Simulation summary

NaY$_3$SiS$_7$ (P6$_3$)
functional: r2SCAN
calculated maximum gap around the Fermi energy: 2.562 eV
calculated HOMO-LUMO gap: 2.562 eV

Ti$_2$MnRh$_2$AuAl$_2$ (P$\bar{4}$m2)
functional: r2SCAN
density of states within about 0.4 eV of the Fermi energy: 0.364 states/eV per atom

RbZnInAs$_2$ (C2/m), substitutional copper on the zinc site, 1 in 6
functional: r2SCAN
cell length a: 13.72 Å
lattice constant b: 4.231 Å
lattice parameter c: 10.08 Å
average bond length at the dopant site (4 nearest neighbors): 2.559 Å
relative change in volume per atom: -1.062 %

Pt$_4$NiCu$_{11}$ (Fmmm), substitutional magnesium on the copper site (site 5 of 5), 1 in 22
functional: r2SCAN
substitution energy: -0.96 eV

Mo$_2$S$_3$Se (P$\bar{6}$m2), neutral molybdenum self-interstitial, 36-atom cell
functional: r2SCAN+rVV10
net magnetic moment of the simulation cell (spin only): 4.017 μB
maximum spin magnetic moment on a single atom: 2.441 μB

PtNi3 (C2/m)
functional: HSE06
calculated energy gap: 0.00 eV

MgLa$_2$Si$_2$ (P4/mbm)
functional: PBEsol
density of states within about 0.4 eV of the Fermi energy: 0.461 states/eV per atom

VTaO$_4$ (C2/m), neutral missing oxygen atom (site 2 of 4), 36-atom cell
functional: HSE06
calculated maximum gap around the Fermi energy: 0.794 eV
calculated HOMO-LUMO gap: 0.794 eV
net magnetic moment of the simulation cell (spin only): 14 μB
maximum spin magnetic moment on a single atom: 2.073 μB

Ca2ZrSnS6 (P21/c)
functional: PET-OMAD-S (machine-learned potential)
lowest Γ-point phonon frequency excluding acoustic modes (imaginary reported as negative): 31.90 cm⁻¹

Ca$_4$H$_6$BrCl (C2/m)
functional: PET-OMat-S (machine-learned potential)
isotropic shear modulus μ (Hill approximation): 25.53 GPa
E$_{Hill}$: 64.05 GPa
frequency of the highest optical mode at Γ in the computed cell: 1117 cm⁻¹
mixing energy relative to Ca$_2$H$_3$Br and Ca$_2$H$_3$Cl in the P$\bar{3}$m1 structure: 2.615 meV atom⁻¹
Poisson's ratio from the Hill-averaged bulk and shear moduli: 0.254
longitudinal wave speed c$_L$ in a polycrystal: 5.419 km/s

potarite (PdHg) (P4/mmm)
functional: LDA
density of states within about 0.4 eV of the Fermi energy: 0.273 states/eV per atom

HfAu$_5$ (Cmmm)
functional: HISS
calculated energy gap: 0.00 eV

Nb$_2$Ru$_2$CN (Imma)
functional: r2SCAN+SOC
density of states within about 0.4 eV of the Fermi energy: 0.608 states/eV per atom

Ni$_2$Co$_8$Pt (C2/m)
functional: HSE06
remark: doubtful: it includes the strain energy of another functional's geometry
E$_{form}$: -0.16 eV atom⁻¹

Hf2RuSi2 (P4/mbm)
functional: MACE-MPA-0 (machine-learned potential)
volume per atom: 16.2 Å³/atom

(010) Ag$_2$CrGaF$_8$ surface (Cmmm), 3.8 Å film
functional: r2SCAN+rVV10
magnetization M: 0.25 Bohr magnetons per atom

MgZrN$_2$, (001)-oriented film, about 11 Å thick ({11-20} on the underlying hexagonal axes), with Ca for the outermost Mg
functional: r2SCAN
calculated lowest direct band-gap energy E$_{dir}$: 1.696 eV

GaSF, 2D sheet
functional: PBEsol
remark: doubtful
E$_{vac}$ − E$_{CBM}$: 3.61 eV

Rb$_2$WF$_4$Cl$_2$ (C2/m)
functional: optPBE-vdW
density of states within about 0.2 eV of the Fermi energy: 1.180 states/eV per atom

(010) Y$_3$Cu$_4$Zn$_2$ surface (C2/m), 4.3 Å film
functional: PBEsol
surface energy per unit area: 1.34 J/m²

CoNi$_3$Cu$_4$ (P$\bar{4}$m2)
functional: optB88-vdW
density of states within about 0.4 eV of the Fermi energy: 1.069 states/eV per atom
DOS spin polarization near E$_F$: -54.94 %
maximum spin magnetic moment on a single atom: 1.544 μB

Ca3Ga2O6 (I4/mmm), (101) surface, 11.1 Å film
functional: HSE06
calculated energy gap: 3.37 eV

Ti$_4$CO$_5$ (P$\bar{1}$), neutral missing oxygen atom (site 1 of 3), 30-atom cell
functional: PBEsol+DMFT
largest paramagnetic-state d-shell local moment at long times: 0.112 μB
largest instantaneous d-shell magnetic moment: 1.430 μB

In2GaAlS6 (C2/c), (010) surface, 7.8 Å film
functional: r2SCAN
IP: 6.22 eV

BaCu2Se2 (Pnma)
functional: AM05
calculated lowest direct band-gap energy E$_{dir}$: 0.808 eV
experiment: optical gap 1.8 eV (roughly, at room temperature, by optical transmission and diffuse reflectance, on a polycrystal)

Ba$_2$AgSi, (11$\bar{2}$0)-oriented film, about 9 Å thick (on the ordered crystal's own axes), with Cu for the outermost Ag
functional: HSE06
remark: doubtful: the cells may be in different spin or electronic states, so their differences needn't come from the stated change
calculated energy gap: 0.28 eV

CdZn$_2$O$_3$ (Pm), substitutional nitrogen on the oxygen site (site 4 of 6), 8.33% N
functional: PBEsol
net magnetic moment of the simulation cell (spin only): 0.979 μB
maximum spin magnetic moment on a single atom: 0.435 μB

BiSb$_2$GaTe$_6$ (P1), neutral tellurium antisite on the antimony site (site 2 of 2), 30-atom cell
functional: r2SCAN+D3(BJ)
mean outward relaxation of the nearest neighbours around the defect: 0.033 Å
max. displacement of host atoms: 0.317 Å

(010) BaVS$_3$ surface (Cmc2$_1$), 5.7 Å film
functional: HSE06
magnetization M: 0.20 Bohr magnetons per atom

La$_3$Al$_2$ (P4/mbm), substitutional gallium on the aluminum site, 12.5% Ga
functional: r2SCAN+D3(BJ)+SOC
density of states within about 0.4 eV of the Fermi energy: 1.081 states/eV per atom

Cu11Sb3 (Pm), neutral Sb vacancy (site 2 of 3), 28-atom cell
functional: r2SCAN
mean outward relaxation of the nearest neighbours around the defect: -0.090 Å
max. displacement of host atoms: 0.286 Å

HfPtAl (P-62m), Ag substituting for Pt (next to 3 Al and 6 Hf), 1 in 9
functional: r2SCAN
density of states within about 0.4 eV of the Fermi energy: 0.342 states/eV per atom